Crystal	Symmetry	System	Theory	Remark	Result	experiment
tetragonal copper aluminum oxide CuAlO₂	I4̄2d	-	SevenNet-0 (machine-learned potential)	without LO-TO splitting	highest Γ-point phonon frequency 734 cm^-1	CuAlO2 (delafossite 3R, R-3m): highest zone-centre phonon = 773 cm⁻¹ (powder, 300 K, Raman spectroscopy)
orthorhombic hafnium platinum silicide HfPtSi₂	Pmmm	-	PET-MAD-S 1.6 (machine-learned potential)	doubtful; without LO-TO splitting	highest Γ-point phonon frequency 308 cm^-1	-
TiPO₃	-	two-dimensional crystal	HSE06 hybrid DFT	doubtful: this k-mesh is coarse for a metal	electron work function 4.01 eV	-
Sc2InGaO6	R-3	R-3 order with 100% unlike pairs	DFT-LDA	-	volume 11.1 Å³ per atom	-